Formula, Symmetry, System, Functional, Remark, Result, experiment
Al3 Ga1 O10 Ti2, Cm, -, r2SCAN, -, "harmonic average of the effective mass of holes over crystal directions 1.136 mₑ; energy of mixing ΔE_mix (reference states: Al2TiO5 and Ga2TiO5, both in space group Cmcm) 5.052 meV/atom", -
O1 Zr2, P-3m1, "(11-20) face, 8.2 Å thick film", LDA, -, N(E) within ~0.2 eV of E_F 0.684 states/eV per atom, -
Ni1 Pt3 Si4 Zr2, P-4m2, "neutral vacancy on the platinum sublattice (5-fold site), 40-atom host supercell", HSE12, -, N(E) within ~0.4 eV of E_F 0.241 states/eV per atom, -
La1 P1 Se1 Sr1, R3m, "neutral selenium-on-phosphorus antisite defect, 28-atom supercell, elemental reference states", MACE-MPA-0 (machine-learned potential), -, E_form -1.28 eV, -
Ga3 In4 N7, R3m, "neutral vacancy on the nitrogen sublattice (site 5 of 7), 42-atom supercell, elemental reference states", vdW-DF2, doubtful: it includes the strain energy of another functional's geometry, E_form 0.64 eV, -
As3 Cd4 Ge4 P5, Cm, -, r2SCAN, doubtful: it includes the strain energy of another functional's geometry, "energy of mixing ΔE_mix (reference states: CdGeP2 and CdGeAs2, both in space group Cm) -8.063 meV/atom", -
Al1 Se1 Zr3, Cmcm, -, PBEsol, -, volume 20.9 Å3/atom, -
Al3 As2 Ga3 P4, P3m1, "neutral vacancy on the gallium sublattice (site 1 of 3), 48-atom supercell, elemental reference states", optB88-vdW, doubtful: it includes the strain energy of another functional's geometry, E_form 3.95 eV, -
Ba2MgSeO6, Fm-3m, "neutral O vacancy, 40-atom cell", r2SCAN, -, largest atomic shift in the host crystal 0.264 Å, -
S1 Te1 W1, Imm2, "two-dimensional crystal, number of layers: 2", r²SCAN+D3(BJ), -, cleaving energy 0.48 J/m^2, -
Co7 V3, C2/m, -, HSE06, -, calculated energy gap 0.00 eV, -
N2 Pb1 Ti4 Zn1, P-6m2, "cobalt atom occupying a titanium lattice site (site 2 of 2), site fraction 1/16", HISS, -, N(E) within ~0.4 eV of E_F 0.373 states/eV per atom, -
Al8 Cu4 Zr1, Immm, -, r²SCAN+SOC, -, N(E) within ~0.4 eV of E_F 0.307 states/eV per atom, -
NbV2Mo, P4/mmm, "neutral Nb-on-Mo antisite, 32-atom cell, from the pure elements", PBEsol, -, E_form 0.43 eV, -
Al1 C1 Nb1 Zr1, P6_3mc, "tantalum atom occupying a niobium lattice site, site fraction 1/8", r2SCAN, -, substitution energy -0.03 eV, -
Hg3 Pb1 Te4, Pm-3m, -, r2SCAN, -, volume 30.0 Å3/atom, -
"lead(II,IV) oxide", Pbam, "indium atom occupying a lead lattice site (site 1 of 2), site fraction 1/12", HSE06, -, calculated largest eigenvalue gap in the neighborhood of the Fermi level 1.490 eV; calculated energy gap between occupied and unoccupied states 0.000 eV, "undoped Pb3O4 (P42/mbc): band gap = 2.1 eV (powder, optical)"
BaInP, Pnma, -, PET-OMat-S (machine-learned potential), -, polycrystalline shear modulus in the Voigt-Reuss-Hill approximation 21.52 GPa; modulus of elasticity (Hill average) 54.26 GPa; VRH Poisson's ratio 0.261; aggregate compressional wave velocity V_P 3.632 km s⁻¹; v_t (polycrystal) 2.067 km s⁻¹; Debye temperature from elastic constants 217.5 K, -
chalcopyrite silver aluminium selenide, -, "zinc atom occupying a silver lattice site, site fraction 1/10", r2SCAN, -, calculated largest eigenvalue gap in the neighborhood of the Fermi level 1.613 eV; calculated energy gap between occupied and unoccupied states 0.000 eV, "undoped AgAlSe2 (I-42d): band gap = 2.7 eV (powder, diffuse reflectance)"
Co1 Ni2 Si10 Ti2, R-3m, "neutral vacancy on the nickel sublattice, 45-atom host supercell", PBEsol, -, N(E) within ~0.4 eV of E_F 0.333 states/eV per atom, -
Cs2NiPo2, Immm, "(010) surface, 4.2 Å film", vdW-DF-C09, doubtful: it includes the strain energy of another functional's geometry, E_surf 0.50 J/m^2, -
Co6Mg3AlSi2, Immm, -, PBEsol, -, ΔE_f -0.32 eV atom⁻¹, -
Ag1 Cu1 In1 Sc1, F-43m, "(110) face, 6.9 Å thick film", PBEsol, -, work function Φ 4.22 eV, -
Ti10CuSb5, C2, -, PBEsol, -, N(E) within ~0.4 eV of E_F 0.951 states/eV per atom, -